First-principles data

Q: What does HSE06 give for orthorhombic CaF$_{2}$ (calcium fluoride) [Pnma, orthorhombic]?
A: The computed minimum direct band gap is 9.83 eV, the mass density is 3.44 g/cc and the E$_{hull}$ (compound itself excluded from the hull) is 53 meV/atom.
Measurements on CaF2 (Fm-3m) find a smallest direct gap of 12.1 eV (far-UV reflectance). Measurements on CaF2 (cubic, Fm-3m) find a density of 3.18 g/cm³ (293 K).

Q: What does r²SCAN+rVV10 give for orthorhombic HBO$_{2}$ (metaboric acid) [Pna2$_{1}$, orthorhombic]?
A: The computed minimum direct band gap is 7.92 eV.

Q: What does r²SCAN+rVV10 give for RbBeAs [P63/mmc]?
A: The computed minimum direct band gap is 1.13 eV.

Q: What does HSE06 give for Li2Hg4O3 [Fmm2]?
A: The computed minimum direct band gap is 2.88 eV.

Task: estimate the HSE06 result for cubic thallium magnesium iodide (Tl$_{4}$MgI$_{6}$) [Im-3m, cubic].
Answer: computed minimum direct band gap 3.00 eV

Task: estimate the HSE06 result for α-magnesium hydride [P4$_{2}$/mnm, tetragonal].
Answer: computed minimum direct band gap 5.80 eV

Task: estimate the r²SCAN+rVV10 result for rhombohedral MnTeO$_{3}$ (manganese tellurite) [R3c, rhombohedral].
Answer: computed minimum direct band gap 2.37 eV

Task: estimate the HSE06 result for monoclinic copper zinc gallium selenide (CuZnGaSe$_{3}$) [Cc, monoclinic].
Answer: computed minimum direct band gap 1.28 eV

Task: estimate the r2SCAN result for orthorhombic strontium tantalum nitride (Sr$_{2}$TaN$_{3}$) [Cmc2$_{1}$, orthorhombic].
Answer: computed minimum direct band gap 2.84 eV

Task: estimate the HSE06 result for hexagonal NbI$_{3}$ (niobium triiodide) [P6$_{3}$/mcm, hexagonal].
Answer: computed minimum direct band gap 1.21 eV and mass density 4.27 g/cc

Q: What does HSE06 give for NaLi2NbO4 [P3121]?
A: The computed minimum direct band gap is 6.34 eV, the mass density is 3.19 g/cc and the E$_{hull}$ (compound itself excluded from the hull) is 31 meV/atom.

Task: estimate the r²SCAN+U result for rhombohedral sodium copper nickel fluoride (NaCuNiF$_{6}$) [R3, rhombohedral].
Answer: computed minimum direct band gap 1.55 eV